DFT results

ScGaO3 (space group No. 161)
functional: HSE06 hybrid DFT
theoretical minimum direct band gap: 5.736 eV

B2 NiAl (space group Pm-3m), (110) surface, 4.1 Å film
functional: optB88-vdW
surface energy per unit area: 1.70 J/m²

Mo3ReS8 (space group No. 25)
functional: r2SCAN+D3(BJ)
remark: doubtful: the average over energy may be far from the value at the Fermi level itself, and can even change the other way
density of electronic states g(E) within roughly 0.4 eV on either side of the Fermi level: 0.255 states/eV per atom

Ta3Nb5N8 (space group Pm), Bi substituting for Nb (site 1 of 5), 1 in 10
functional: r2SCAN meta-GGA
substitution energy E_sub: 6.92 eV

rock salt MgO
functional: PET-OMat-S (machine-learned potential)
mean atomic volume: 9.6 Å³/atom
expt.: volume = 9.34 Å³/atom (296 K, diffraction)

Ta3Nb2CrN6 (space group No. 143)
functional: r2SCAN meta-GGA
remark: doubtful: it includes the strain energy of another functional's geometry
E_form: -1.15 eV atom⁻¹

TiSnS2Se2, sheet
functional: PW91
remark: doubtful
WF: 6.03 eV

YLuO3 (space group No. 155), neutral missing Y atom, 30-atom supercell
functional: revTPSS
total spin magnetic moment of the cell: 3 Bohr magnetons
maximum local spin moment: 0.607 Bohr magnetons

Cs2Na2PBr (space group No. 99)
functional: GGA-PBE
C13: 8.17 GPa
C33: 16.20 GPa
C44: 4.30 GPa
νH: 0.276

ZrPtGe2 (space group Pmn21), (100) surface, 8.2 Å film
functional: SCAN
density of electronic states g(E) within roughly 0.2 eV on either side of the Fermi level: 0.468 states/eV per atom

NiFe (space group No. 166), (11-20) surface plane, slab thickness = 5.0 Å
functional: PET-OMat-S (machine-learned potential)
surface energy per unit area: 2.33 J/m²

ordered LaNi2Si1.5Ge0.5 (space group No. 38)
functional: PET-OMat-S (machine-learned potential)
mean atomic volume: 16.6 Å³/atom